Simulation summary

## rock-salt RbCl (Fm-3m), (001) surface, 13.4 Å film
HSE06@PBE results
conduction band minimum below the vacuum level: 1.01 eV
lab value: RbCl (Fm-3m): electron affinity 0.5 eV (film, photoelectric yield with synchrotron radiation)

## FeNi2 (P2/m), (001) slab, 6.0 Å film
r2SCAN meta-GGA results
mean density of states in a window of roughly ±0.2 eV centred on EF: 0.878 states/eV per atom
near-EF spin polarization: -67.26 %
max. atomic spin moment ms: 3.104 μB

## Fe2Ni2B3 (C2/c), P_B (10-fold site), 16.7% P
TPSS results
near-EF spin polarization: -26.76 %
total magnetization of the cell: 3.853 μB
max. atomic spin moment ms: 1.528 μB

## ordered Sn0.5Ge0.5 (R-3m)
DFT (PBE) results
a: 4.392 Å
lattice parameter c: 21.83 Å
volumetric mass density: 5.229 g cm⁻³
average nearest-neighbor distance: 2.662 Å
minimum interatomic distance excluding H atoms: 2.634 Å

## TiTaC (Imma)
PET-OMAD-S (machine-learned potential) results
bulk modulus: 178 GPa

## MnBi (P63/mmc), (10-10) surface, 7.3 Å film
r2SCAN meta-GGA results
mean density of states in a window of roughly ±0.2 eV centred on EF: 0.358 states/eV per atom
max. atomic spin moment ms: 3.883 μB

## NbW2Mo (Cmm2), (010) slab, 9.0 Å film
r2SCAN meta-GGA results
work function φ: 4.68 eV

## wurtzite magnesium monoxide (P63mc), (11-20) slab, 9.9 Å film
MACE-MPA-0+D3(BJ) (machine-learned potential) results
γ_surf: 1.71 J/m2
lab value: MgO (Fm-3m): mean surface energy 1 J/m² (298 K, in vacuum or inert gas)

## BiSb3SeTe5 (Cm), neutral Te_Sb (site 2 of 3), 30-atom cell
r2SCAN+D3(BJ) results
computed E_LUMO − E_HOMO: 0.000 eV

## hcp nickel, (10-10) slab, 4.2 Å film
DFT (PBEsol) results
mean density of states in a window of roughly ±0.2 eV centred on EF: 1.996 states/eV per atom
near-EF spin polarization: -82.00 %
max. atomic spin moment ms: 0.778 μB

## cubic disilver oxide (Pn-3m), (111) slab, 5.4 Å film
DFT (PBEsol) results
γ_surf: 0.62 J/m2

## MgHg2Zn3O6 (C2), (100) slab, 15.2 Å film
DFT (PBEsol) results
conduction band minimum below the vacuum level: 5.39 eV

## ordered Zr0.5Ti0.5O2 (Pmc21), neutral Ti_i, 24-atom cell, from the pure elements
DFT (PBEsol) results
E_form: 0.27 eV

## B3 magnesium selenide
DFT (PBEsol) results
average volume per atom: 26.2 A^3/atom

## H2CdO2, two-dimensional structure
DFT-LDA results
ionisation energy: 4.37 eV

## PtCoOSe (R3m), (11-20) slab, 4.7 Å film
revPBE results
mean density of states in a window of roughly ±0.2 eV centred on EF: 0.905 states/eV per atom

## BiSb3Sn4O14 (R-3m)
SevenNet-0 (machine-learned potential) results
Hill-averaged shear modulus GH: 65.24 GPa
E_Hill: 172.1 GPa
highest phonon frequency at q = 0 for the cell used in the calculation: 665.5 cm^-1
Poisson's ratio (Voigt–Reuss–Hill average): 0.319
polycrystalline P-wave velocity: 5.920 km/s
vt (polycrystal): 3.053 km/s

## α-cristobalite silicon(IV) oxide (P43212), (100) slab, 12.6 Å film
PBE+D3(BJ) results
ionisation energy: 6.83 eV
lab value: SiO2 (amorphous): ionisation energy 9.4 eV

## diniobium pentoxide (Nb2O5) (Pmmn), (010) slab, 19.3 Å film
DFT (PBEsol) results
remark: doubtful: it includes the strain energy of another functional's geometry
γ_surf: 0.79 J/m2

## ZnSiSb2 (R3m), (11-20) slab, 8.6 Å film
r2SCAN+SOC results
remark: doubtful: it includes the strain energy of another functional's geometry
γ_surf: 0.49 J/m2

## boron nitride (BN), two-dimensional structure
DFT (PBEsol) results
conduction band minimum below the vacuum level: 1.26 eV

## Mo2SeS3 (Cm)
PBE+D3(BJ) results
a: 11.02 Å
lattice parameter b: 6.363 Å
lattice parameter c: 7.100 Å
volumetric mass density: 5.690 g cm⁻³
average nearest-neighbor distance: 2.420 Å
conventional unit cell angle β: 120.6 deg

## vanadium disilicide (VSi2), (0001)-cut slab, about 8 Å thick, with Ta for the outermost V
PW91 results
work function φ: 3.88 eV

## B2NP (P3m1), (11-20) slab, 7.2 Å film
DFT (PBE) results
conduction band minimum below the vacuum level: 3.90 eV

## hexagonal trisodium phosphide (P63/mmc), Si_P, 1 in 6
DFT (PBEsol) results
energy of substitution: 2.28 eV

## La2ScAlO6 (R-3)
DFT (PBE) results
average volume per atom: 12.3 A^3/atom

## ZrSn2S3Se3 (Cm), two-dimensional structure, 2 layers
DFT-LDA results
remark: doubtful
ionisation energy: 5.98 eV

## 2H-stannic sulfide
HSE06 hybrid DFT results
computed bandgap energy: 2.07 eV
lab value: band gap 2.28 eV (single crystal, 300 K, indirect, XPS and IPES)

## NaAgCl2 (P2/m), neutral V_Ag (site 2 of 2), 24-atom cell
DFT (PBE) results
average nearest-neighbor outward relaxation at the defect site: 0.091 Å
largest displacement magnitude among host-lattice atoms: 0.352 Å

## Li5Bi (R32), neutral Li vacancy (next to 3 Bi and 9 Li), 24-atom cell, Bi-rich
DFT (PBE) results
E_form: 0.14 eV

## WMo (Cmmm)
PET-OMat-S (machine-learned potential) results
average volume per atom: 16.0 A^3/atom

## Na3BSe2S (Cc)
HSE06@PBE results
computed bandgap energy: 3.24 eV